Calculated properties

Experimentally, unstrained Ge2N2O (Cmc21) has a volume of 13.68 Å³/atom (diffraction). We ran r2SCAN on Ge₂N₂O (Cmc2₁) (uniaxial [100] strain of -1.5%) and found that its average volume per atom is 13.7 Å3/atom.
We ran r2SCAN on Fe₃NiO₆ (Cmmm) (remark: not the ground state; doubtful) and found that its magnetic moment per atom is 0.80 Bohr magnetons per atom.
We ran WC on NaBaAgHfS4 (I-4) and found that its theoretical VBM–CBM gap is 1.73 eV.
When Ni₈TiV (Pmmm) is calculated with PBEsol, the average volume per atom is 11.0 Å3/atom.
We ran r2SCAN on Co₂HgRhSc₄ (R3̄m) (-2.4% biaxial strain parallel to (0001)) and found that its density of electronic states g(E) within roughly 0.2 eV on either side of the Fermi level is 0.640 states/eV per atom, its spin polarization near the Fermi level is -10.25 % and its largest atomic spin magnetic moment is 1.539 Bohr magnetons.
When C₄H₁₀N₂O₄ (P2₁2₁2₁) (-1.5% equibiaxial strain in (001), other strain components zero) is calculated with HSE06+D3, the electron effective mass is 2.97 m0.
We ran WC on CMn₂NiZn (P4/mmm) (UUD spin structure) and found that its magnetic moment per atom is 0.27 Bohr magnetons per atom.
When CdHgSeTe (P3m1) (uniaxial [11̄00] strain of +2.4%) is calculated with PBEsol, the strain energy per atom is 1.942 meV per atom and the uniaxial tensile stress (negative in compression) is 0.918 GPa.
When Re2SSeTe2 (R3m) is calculated with rVV10, the density of electronic states g(E) within roughly 0.2 eV on either side of the Fermi level is 0.913 states/eV per atom, the spin polarization near the Fermi level is 29.23 %, the second-order elastic constant C11 is 49.59 GPa, the second-order elastic constant C12 is 50.80 GPa, the second-order elastic constant C13 is 28.24 GPa and the second-order elastic constant C33 is 53.57 GPa.
We ran PBEsol+DMFT on CFe₆N₂ (P3̄1m) (external pressure of 15 GPa) and found that its maximum long-time d-shell magnetic moment in the paramagnetic phase is 0.747 Bohr magnetons, its maximum equal-time d-shell moment is 1.928 Bohr magnetons and its quasi-particle mass in units of the bare band mass is 2.058.
When NiO₃Zn₂ (P3̄m1) is calculated with PBEsol (remark: doubtful), the directionally averaged hole effective mass (harmonic mean) is 1.005 m0.
We ran r2SCAN on ReO3 (P6/mmm) (remark: without LO-TO splitting) and found that its ω_max(Γ) is 880 cm^-1.
When Cu₅Rh (Cmmm) is calculated with PBEsol, the K0 is 185 GPa.
We ran HSE12s on Mo₄Pd₄Ti₃V (I4mm) and found that its theoretical VBM–CBM gap is 0.00 eV.
We ran MS-PBEl on FeGa₂Hf₂ (P4/mbm) and found that its average volume per atom is 16.8 Å3/atom.
When Ca₂Ni₃Pt (R3̄m) is calculated with r2SCAN, the unit-cell edge length a is 5.072 angstrom, the unit-cell edge length c is 12.85 angstrom, the ρ is 7.851 g/cm^3 and the ⟨dNN⟩ is 2.694 angstrom.